alpha-Si3N4 in P31c, #159, biaxial ε∥ = +2.4%, (0001) plane
functional: PET-MAD-S 1.6+D3(BJ) (machine-learned potential)
strain energy: 17.46 meV/atom
average in-plane stress (tensile positive): 11.03 GPa

IrPt in C2/m, #12, external pressure of 6 GPa
functional: CHGNet 0.3.0 (machine-learned potential)
cell volume per atom: 14.8 Å³ per atom

LaZn2B in P6_222, #180
functional: GGA-PBE
calculated density: 6.116 g/cc
mean nearest-neighbour distance: 2.367 Å
lattice parameter along the a axis: 5.448 Å
lattice parameter c: 8.888 Å
Zn-site bond length averaged over the 2 nearest neighbours: 2.134 Å

Hf3W3Al2C4 in P-3m1, #164
functional: PET-OMat-S (machine-learned potential)
frequency of the lowest Γ-point optical mode (negative values denote imaginary frequencies): 45.25 cm⁻¹

ordered Cd0.5Zn0.5Te in P3m1, #156, +1% (0001) biaxial strain, out-of-plane dimension fixed
functional: GGA-PBE
mean nearest-neighbour distance: 2.738 Å
shortest Cd nearest-neighbour distance: 2.830 Å
longest Cd–neighbour distance in the first coordination sphere: 2.859 Å

TaWMo2Si8 in I-4m2, #119
functional: PET-OMAD-S (machine-learned potential)
cell volume per atom: 13.6 Å³ per atom

ferroelectric orthorhombic ZrO2
functional: GGA-PBEsol
remark: without LO-TO splitting
highest Γ-point phonon frequency: 711 cm⁻¹
observed: ZrO2 (monoclinic, P21/c): highest zone-centre phonon = 757 cm⁻¹ (highest Raman-active mode, Raman spectroscopy)

monoclinic HfO2 in P21/c, +1% biaxial strain in the (010) plane
functional: GGA-PBEsol
strain energy: 1.725 meV/atom
average in-plane stress (tensile positive): 2.727 GPa

CdI2-type HfSe2, uniaxial ε_[11-20] = -1.5%, ε⊥ = 0
functional: PET-OMat-S+D3(BJ) (machine-learned potential)
remark: without LO-TO splitting
highest Γ-point phonon frequency: 224 cm⁻¹

CsBaCrO3 in Cmce, #64
functional: r2SCAN meta-GGA
maximum atom-resolved spin moment: 2.840 μ_B

AgNaO in P4/nmm
functional: GGA-PBEsol
calculated density: 5.586 g/cc
mean nearest-neighbour distance: 2.359 Å
lattice parameter along the a axis: 3.733 Å
lattice parameter c: 6.265 Å
Ag-site bond length averaged over the 4 nearest neighbours: 2.500 Å

LaNiSi in I41md, -1% biaxial strain in the (001) plane
functional: MACE-MPA-0 (machine-learned potential)
cell volume per atom: 20.4 Å³ per atom

BaCuB2O5 in C2, #5, biaxial ε∥ = +4.5%, (001) plane
functional: PBE+D3
maximum atom-resolved spin moment: 0.696 μ_B

TiTaN2 in R-3m, #166
functional: DFT-LDA
electronic density of states near the Fermi level (within about 0.2 eV): 0.432 states/eV per atom
mean Fermi speed: 7.924 10⁵ m/s

CoNi3GeSi in P3m1, #156, in the PdNi3GeSi lattice
functional: GGA-PBEsol
ρλ along the c-axis: 22.24 10⁻¹⁶ Ω m²

LaYAl2O6 in I-42m
functional: GGA-PBEsol
harmonic average of the effective mass of holes over crystal directions: 1.075 m_0

Sr6VMn3O14 in Amm2, #38
functional: PBE+U
cell volume per atom: 12.8 Å³ per atom

ordered Hf0.5Zr0.5Br2Cl2 in P2, #3
functional: HSE06@PBE
calculated band gap Eg: 4.36 eV

alpha-quartz SiO2 in P3_221, #154, biaxial ε∥ = +2%, (0001) plane
functional: PBEsol+D3(BJ)
strain energy: 2.531 meV/atom
average in-plane stress (tensile positive): 1.619 GPa

RuAg in P-6m2
functional: WC
remark: doubtful: it includes the strain energy of another functional's geometry
enthalpy of formation: 0.59 eV/atom

Ba2ScTaO6 in Pmm2, #25, biaxial ε∥ = -3%, (010) plane
functional: GGA-PBEsol
remark: without LO-TO splitting
highest Γ-point phonon frequency: 710 cm⁻¹

GaAlO3 in Pm-3m, #221
functional: PW91
calculated band gap Eg: 0.00 eV
observed: GaAlO3 (alloy, R-3c): band gap = 6.45 eV (film, XPS energy-loss onset)

SrFeCO2 in P4/mmm, #123
functional: SevenNet-l3i5 (machine-learned potential)
frequency of the lowest Γ-point optical mode (negative values denote imaginary frequencies): -290.4 cm⁻¹

TiHfGe2Si2 in C2
functional: SevenNet-l3i5 (machine-learned potential)
remark: without LO-TO splitting
highest Γ-point phonon frequency: 371 cm⁻¹